compound	symmetry	functional	calculated band gap [eV]	experiment
tetragonal Cr3Ga	P4/mmm	HSE06 hybrid DFT	0.00	-
Co2TiGa	Fm-3m	r2SCAN meta-GGA	0.00	-
double perovskite La2MgTiO6	-	HSE06 hybrid DFT	4.94	-
Rb2CuMnSe4	Fddd	r²SCAN+rVV10	0.15	-
K2Mn(PO4)2	P-3	r²SCAN+U	2.39	-
rhombohedral Rb4NaF6	R-3c	HSE06 hybrid DFT	0.00	-
Na4AgPu3S8	R-3m	HSE06 hybrid DFT	0.37	-
orthorhombic PbZrS3	Pnma	HSE06 hybrid DFT	2.02	-
monoclinic KAgY2Br8	P2/m	HSE06 hybrid DFT	3.79	-
monoclinic CsAsF4	P21	HSE06 hybrid DFT	6.22	-
tetragonal KAc2AlO5	I4/mcm	HSE06 hybrid DFT	5.40	-
tetragonal RbMg4Sb2As	P4/mmm	HSE06 hybrid DFT	1.35	-
monoclinic C8H16N2O6	P21/c	HSE06 hybrid DFT	4.57	-
monoclinic Ba4As2IBr	P2/m	HSE06 hybrid DFT	1.73	-
tetragonal KCu2InF8	I422	HSE06 hybrid DFT	5.46	-
orthorhombic Cu2GeTeSe2	Imm2	HSE06 hybrid DFT	0.46	-
triclinic Ba4La3F17	P1	HSE06 hybrid DFT	8.28	-
Na2Te2O7	Imma	HSE06 hybrid DFT	2.69	-
rhombohedral RbNbCl6	R-3	r²SCAN+rVV10	2.50	-
CsAuBrCl2	I4/mmm	HSE06 hybrid DFT	1.08	-
monoclinic SrCaPb2Br8	P2/m	r²SCAN+rVV10	3.49	-
monoclinic Ag2SeS3	Cc	HSE06 hybrid DFT	2.28	-
GdMnO3	Pnma	HSE06 hybrid DFT	1.83	optical gap 1.2 eV (roughly, taken as an indirect gap, at an unstated temperature, from a Tauc plot of absorption, on a sol-gel sample)
SrYAuS3	Cmcm	HSE06 hybrid DFT	2.57	-